Calculated properties

InHg2CuS4 in #31 was studied in HSE06 with spin-orbit coupling where it matters, averaged at 300 K, over all directions, where its mean hole mass in HSE06 equals 1.27 mₑ. Within HSE06 with spin-orbit coupling where it matters, averaged at 300 K, over all directions, Mg2BaP2 in #164 is found to have a mean hole mass in HSE06 of 0.72 mₑ. Within HSE06 with spin-orbit coupling where it matters, averaged at 300 K, over all directions, HfCaN2 in #166 (carriers: holes) is found to have a mean hole mass in HSE06 of 0.49 mₑ. Within HSE06 with spin-orbit coupling where it matters, averaged at 300 K, over all directions, Cd7P10 in #43 is found to have a mean hole mass in HSE06 of 0.73 mₑ. CdAsP in #33 (carriers: holes) was studied in HSE06 with spin-orbit coupling where it matters, averaged at 300 K, over all directions, where its mean hole mass in HSE06 equals 0.76 mₑ. Sn2Cd2As3P in #5 was studied in HSE06 with spin-orbit coupling where it matters, averaged at 300 K, over all directions, where its mean hole mass in HSE06 equals 0.35 mₑ. Within HSE06 with spin-orbit coupling where it matters, averaged at 300 K, over all directions, ZnBa2N2 in #139 is found to have a mean hole mass in HSE06 of 0.83 mₑ. Zn3HgS4 in #215 was studied in HSE06 with spin-orbit coupling where it matters, averaged at 300 K, over all directions, where its mean hole mass in HSE06 equals 1.00 mₑ. Within HSE06 with spin-orbit coupling where it matters, averaged at 300 K, over all directions, RhSbAs in P21/c is found to have a mean hole mass in HSE06 of 0.37 mₑ. Within HSE06 with spin-orbit coupling where it matters, averaged at 300 K, over all directions, InCuTeS in #24 is found to have a mean hole mass in HSE06 of 0.39 mₑ. ZnBa2Sb2 in #72 was studied in HSE06 with spin-orbit coupling where it matters, averaged at 300 K, over all directions, where its mean hole mass in HSE06 equals 0.47 mₑ. Zn2SnSiN4 in Pmn21 was studied in HSE06 with spin-orbit coupling where it matters, averaged at 300 K, over all directions, where its mean hole mass in HSE06 equals 1.16 mₑ. AgTe in #62 was studied in HSE06 with spin-orbit coupling where it matters, averaged at 300 K, over all directions, where its mean hole mass in HSE06 equals 0.67 mₑ. Within HSE06 with spin-orbit coupling where it matters, averaged at 300 K, over all directions, Sc3InS6 in R3 is found to have a mean hole mass in HSE06 of 0.82 mₑ. Cu3VSe4 in P-43m was studied in HSE06 with spin-orbit coupling where it matters, averaged at 300 K, over all directions, where its mean hole mass in HSE06 equals 0.70 mₑ. ZrCuSiAs-type LaZnAsO in P4/nmm was studied in HSE06 with spin-orbit coupling where it matters, averaged at 300 K, over all directions, where its mean hole mass in HSE06 equals 0.49 mₑ. Within HSE06 with spin-orbit coupling where it matters, averaged at 300 K, over all directions, In2Cu2TeS3 in #5 is found to have a mean hole mass in HSE06 of 0.82 mₑ. Within HSE06 with spin-orbit coupling where it matters, averaged at 300 K, over all directions, HgInPSe in R3m is found to have a mean hole mass in HSE06 of 0.41 mₑ. Within HSE06 with spin-orbit coupling where it matters, averaged at 300 K, over all directions, GaMgAgSe3 in #20 (carriers: holes) is found to have a mean hole mass in HSE06 of 1.14 mₑ. Within HSE06 with spin-orbit coupling where it matters, averaged at 300 K, over all directions, GaCu2BSe4 in #82 is found to have a mean hole mass in HSE06 of 0.69 mₑ. Within HSE06 with spin-orbit coupling where it matters, averaged at 300 K, over all directions, zinc-blende beryllium selenide in #216 is found to have a mean hole mass in HSE06 of 0.54 mₑ. In experiments on TlGaTe2 (I4/mcm), the hole mass is 0.73 m_e (Hall effect analysis). TlGaTe2 in I4/mcm was studied in HSE06 with spin-orbit coupling where it matters, averaged at 300 K, over all directions, where its mean hole mass in HSE06 equals 0.46 mₑ. Ag2SnTe2Se in Cmc21 was studied in HSE06 with spin-orbit coupling where it matters, averaged at 300 K, over all directions, where its mean hole mass in HSE06 equals 0.69 mₑ. SnPtS in #198 was studied in HSE06 with spin-orbit coupling where it matters, averaged at 300 K, over all directions, where its mean hole mass in HSE06 equals 0.35 mₑ. Within HSE06 with spin-orbit coupling where it matters, averaged at 300 K, over all directions, HfMgN2 in #141 is found to have a mean hole mass in HSE06 of 0.58 mₑ. Within HSE06 with spin-orbit coupling where it matters, averaged at 300 K, over all directions, Zn2GeSiAs4 in #82 is found to have a mean hole mass in HSE06 of 0.37 mₑ. ZnCd3Te4 in #121 was studied in HSE06 with spin-orbit coupling where it matters, averaged at 300 K, where its mean hole mass in HSE06 equals 0.53 mₑ. Within HSE06 with spin-orbit coupling where it matters, averaged at 300 K, over all directions, Cd4HgSe5 in #160 is found to have a mean hole mass in HSE06 of 0.65 mₑ. GeSiTe3 in #14 (carriers: holes) was studied in HSE06 with spin-orbit coupling where it matters, averaged at 300 K, over all directions, where its mean hole mass in HSE06 equals 1.35 mₑ. Within HSE06 with spin-orbit coupling where it matters, averaged at 300 K, over all directions, AlMg2AgTe4 in #121 is found to have a mean hole mass in HSE06 of 0.83 mₑ. Within HSE06 with spin-orbit coupling where it matters, averaged at 300 K, over all directions, Ge5Te6 in #163 (carriers: holes) is found to have a mean hole mass in HSE06 of 0.54 mₑ. Ag3PTe4 in #31 was studied in HSE06 with spin-orbit coupling where it matters, averaged at 300 K, over all directions, where its mean hole mass in HSE06 equals 0.34 mₑ.